DFT results

Q: What does PET-OMat-S (machine-learned potential) give for ErPt2Zn3 (P6/mmm)?
A: The formation energy is -0.73 eV per atom.

Q: What does rSCAN give for Pb2CuO2ClBr (I4mm) (remark: doubtful: it includes the strain energy of another functional's geometry)?
A: The formation energy is -1.15 eV per atom.

Q: What does DFT (r2SCAN) give for GeAl2S4 (C2/m)?
A: The density is 3.166 g/cm^3, the average nearest-neighbor distance ⟨d_NN⟩ is 2.419 Å, the lattice parameter a is 13.59 Å, the b-axis length is 3.565 Å, the unit cell dimension c is 6.019 Å and the lattice angle β of the conventional cell is 113.6 degrees.

Q: What does hybrid DFT (HSE06) give for chalcopyrite silver aluminum diselenide?
A: The mean atomic volume is 24.7 Å³ per atom.
When it is measured, the volume is 23.83 Å³/atom (diffraction).

Q: What does SevenNet-l3i5 (machine-learned potential) give for MgPb3Sn2Se6 (P3m1) (+2% [11-20] uniaxial strain)?
A: The energy difference ΔE with respect to the unstrained lattice is 1.476 meV per atom and the uniaxial stress (tension positive) is 0.852 GPa.

Q: What does PET-OMat-S (machine-learned potential) give for Ce2AsCl2I (P4mm) (+3% uniaxial strain along [001])?
A: The mean atomic volume is 27.2 Å³ per atom.

Q: What does DFT (PBEsol) give for NaAlSiO4 (I-4)?
A: The lowest ω_opt(Γ) (< 0 if imaginary) is 133.4 cm⁻¹, the relative permittivity ε_r (electronic contribution, averaged over directions) is 2.414, the orientationally averaged refractive index in the long-wavelength limit is 1.554 and the birefringence (n_e − n_o) is 0.010.
In experiments on NaAlSiO4 (carnegieite), the size of the birefringence is 0.005 (at 589 nm). In experiments on NaAlSiO4 (nepheline, P63), the refractive index is 1.542 (at 589 nm).

Q: What does DFT (PBEsol) give for FeMn4In5 (P4/mmm)?
A: The density of states N(E) averaged over approximately E_F ± 0.2 eV is 0.770 states/eV per atom, the spin polarisation near the Fermi level is -33.87 % and the maximum local spin moment is 2.873 Bohr magnetons.

Q: What does DFT (r2SCAN) give for CrFe2Pt (I-4m2) (remark: doubtful)?
A: The formation energy is -0.16 eV per atom.

Q: What does DFT (r2SCAN) give for Rh7Zn (Fm-3m)?
A: The formation energy is -0.09 eV per atom.

Task: estimate the DFT (PBE) result for Ba2Co4Cu2As5 (I4/mmm).
Answer: lattice parameter a 3.922 Å and unit cell dimension c 31.46 Å

Task: estimate the HSEsol result for Ag8In3Bi (R3m).
Answer: mean atomic volume 19.8 Å³ per atom

Q: What does DFT (r2SCAN) give for stannite-type CZSiS ((110) plane strained biaxially by +1.6%)?
A: The strain perpendicular to the (110) plane is -1.183 %.

Task: estimate the PET-MAD-S 1.6+D3(BJ) (machine-learned potential) result for MgZn3SeTe3 (R3m).
Answer: lowest ω_opt(Γ) (< 0 if imaginary) 32.38 cm⁻¹

Q: What does r2SCANh give for Rb2PuO2Cl4 (C2/m) ((001) plane strained biaxially by +2.4%)?
A: The maximum local spin moment is 1.659 Bohr magnetons.

Q: What does PET-MAD-S 1.6 (machine-learned potential) give for Ti3Ta2NbGe4 (Amm2) (+1% biaxial strain in the (001) plane)?
A: The energy difference ΔE with respect to the unstrained lattice is 2.646 meV per atom and the mean in-plane stress (negative in compression) is 2.604 GPa.

Task: estimate the MACE-MPA-0 (machine-learned potential) result for CrRhF6 (P-31c) (remark: without LO-TO splitting).
Answer: maximum zone-center phonon frequency (no LO-TO splitting) 558 cm⁻¹

Task: estimate the AM05 result for anticotunnite dimagnesium germanide ((001) plane strained biaxially by -1.6%).
Answer: density of states N(E) averaged over approximately E_F ± 0.4 eV 0.229 states/eV per atom

Q: What does DFT (r2SCAN) give for Mo2RhCo (P4/mmm)?
A: The density of states N(E) averaged over approximately E_F ± 0.2 eV is 0.526 states/eV per atom, the ⟨v_F⟩ is 6.244 10⁵ m/s, the G_H is 138.6 GPa, the VRH Young's modulus is 357.0 GPa, the stiffness matrix element C11 is 383.6 GPa and the stiffness matrix element C12 is 263.1 GPa.

Task: estimate the DFT (r2SCAN) result for Mg4Au3Sn (R-3m).
Answer: density 8.964 g/cm^3, average nearest-neighbor distance ⟨d_NN⟩ 2.802 Å, lattice parameter a 4.710 Å, unit cell dimension c 23.34 Å and mean distance between the tin site and the 14 closest atoms 3.128 Å

Q: What does DFT (PBEsol) give for RbKCu2C4 (P-4m2) (at p = 4 GPa)?
A: The mean atomic volume is 19.2 Å³ per atom.

Task: estimate the PET-OMat-S (machine-learned potential) result for ZrCu2Ni2In (P-4m2).
Answer: lowest ω_opt(Γ) (< 0 if imaginary) 72.06 cm⁻¹

Task: estimate the hybrid DFT (HSE06) result for RbKMnF6 (F-43m) (noncoplanar tetrahedral spin state).
Answer: maximum local spin moment 2.883 Bohr magnetons

Task: estimate the SevenNet-l3i5 (machine-learned potential) result for TiCo6Al5 (Cmmm).
Answer: incompressibility 165 GPa